Formula & Space group & Case & Theory & Remark & Result & lab value \\
\hline
HfGe2N4 & R3m & neutral Hf vacancy (4-fold site), 28-atom cell & DFT-PBEsol & - & average outward displacement of the defect's nearest neighbors 0.139 Å; greatest distance moved by any host atom 0.156 Å & - \\
rh-In$_2$O$_3$ & - & (0001) facet, 7.2 Å thin film & MACE-MPA-0 (machine-learned potential) & - & surface energy γ 1.1 J m-2 & - \\
cubic InN & - & (110) facet, 12.5 Å thin film & PBE+rVV10L & - & computed minimum direct band gap 0.319 eV & bulk InN (zincblende, F-43m): band gap = 0.61 eV (direct) \\
matlockite (PbFCl) & - & (100) facet, 8.0 Å thin film & DFT (LDA) & - & CBM depth below vacuum 3.2 eV & - \\
cotunnite-type BaF$_2$ & - & (001) facet, 16.0 Å thin film & HSE03 & - & computed minimum direct band gap 7.329 eV & bulk BaF2 (Fm-3m): smallest direct gap = 11.0 eV (far-UV reflectance) \\
Zr$_4$Pd$_2$O & Fd$\bar{3}$m, cubic & $\mathrm{C_{O}}$ center, 1/4 substitution & DFT-PBE & - & density of states N(E) averaged over approximately E$_F$ ± 0.4 eV 0.930 states/eV per atom & - \\
IrAl & - & thin (110)-oriented layer, thickness ≈ 11 Å, Pt substituted for the outermost Al & DFT-PBEsol & - & average nearest-neighbor distance ⟨d$_{NN}$⟩ 2.542 Å; vertical distance between the top and bottom atoms 8.913 Å; distance from a substituted site to the nearest host atom in the film 2.616 Å & - \\
ZrGeO$_4$ & Cmmm, orthorhombic & (010) facet, 13.4 Å thin film & DFT-PBE & - & CBM depth below vacuum 6.3 eV & - \\
InGaSeTe & - & $\mathrm{Se_{Te}}^{0}$ center in a sheet, cell size N$_{atoms}$ = 36 & DFT-PBEsol & doubtful & ionization potential (IP) 5.0 eV & - \\
BaMoAs$_2$O$_8$ & C2/m, monoclinic & - & SevenNet-l3i5 (machine-learned potential) & - & Debye temperature from elastic constants 320.3 K & - \\
InGa$_2$PAs$_2$ & P3m1, trigonal & (11$\bar{2}$0) facet, 8.1 Å thin film & PW91 & doubtful: it includes the strain energy of another functional's geometry & surface energy γ 0.5 J m-2 & - \\
Hf2ZrTiS8 & P2/m & - & DFT-HSE06 & - & computed band gap 1.4 eV & - \\